Calculated properties

Experimentally, SnHgK2Se4 (I-42m) has a = 8.068, c = 6.95 Å (diffraction). Experimentally, SnHgK2Se4 (tetragonal) has a density of 5.237 g/cm³ (203 K, X-ray density). According to HSE06 hybrid DFT, tetragonal SnHgK₂Se₄ in I4̄2m has a lattice parameter a of 8.190 Å, a unit-cell parameter c of 7.060 Å, a crystal density of 5.003 g/cm³, a nearest-neighbor distance averaged over all atoms of 2.795 Å, a distance from mercury to the closest atom in its first coordination shell of 2.725 Å and a maximum first-shell Hg–neighbour separation r_max of 2.725 Å. According to r2SCAN meta-GGA, rhombohedral InHf₂N in R3m has a lattice parameter a of 3.228 Å, a unit-cell parameter c of 22.30 Å, a crystal density of 12.03 g/cm³ and a nearest-neighbor distance averaged over all atoms of 2.452 Å.